Simulation summary

Q: What does DFT-PBE give for ordered Ga₀.₅Al₀.₅N (P3m1, #156)?
A: The volume per atom is 11.3 Å³/atom.

Q: What does Tersoff (force field) give for wurtzite ZnO (P63mc)?
A: The volume per atom is 11.8 Å³/atom.
Measurements on ZnO (P63mc) find a volume of 11.80 Å³/atom (diffraction).

Q: What does MACE-MPA-0 (machine-learned potential) give for zinc-blende HfC (F-43m)?
A: The volume per atom is 16.0 Å³/atom.

Q: What does DFT-PBE give for Tl₆NbAsSe₈ (P4̄3m, #215) (-2% biaxial strain in the (001) plane)?
A: The volume per atom is 31.5 Å³/atom.

Q: What does r²SCAN+rVV10 give for simple cubic Bi (Pm3̄m, #221) (at 3 GPa)?
A: The volume per atom is 32.4 Å³/atom.
In the lab, Bi (R-3m) at ambient pressure shows a volume of 35.07 Å³/atom (78 K, diffraction).

Task: estimate the r²SCAN+rVV10 result for PbGe₂C (P3m1, #156) (at 6 GPa).
Answer: volume per atom 18.0 Å³/atom

Q: What does PET-OMat-S (machine-learned potential) give for corundum-type In₂S₃ (+1.5% biaxial strain in the (11-20) plane)?
A: The volume per atom is 23.3 Å³/atom.
In experiments on unstrained In2S3 (R-3c), the volume is 21.83 Å³/atom (diffraction).

Q: What does PET-OMAD-S (machine-learned potential) give for anatase TiO₂?
A: The volume per atom is 11.3 Å³/atom.
Experiment gives it a volume of 11.36 Å³/atom (diffraction).

Task: estimate the DFT-r2SCAN result for Ge₂SiC (P3m1, #156) (at 4 GPa).
Answer: volume per atom 17.1 Å³/atom

Q: What does PET-MAD-S 1.6 (machine-learned potential) give for Ga2AlP3 (I-4m2)?
A: The volume per atom is 20.3 Å³/atom.

Q: What does PBE+D3(BJ) give for In3GaSe2S2 (P3m1)?
A: The volume per atom is 26.6 Å³/atom.

Q: What does PBE+D3(BJ) give for TaWS₂Se₂ (P3m1, #156) (at 1.5 GPa)?
A: The volume per atom is 18.8 Å³/atom.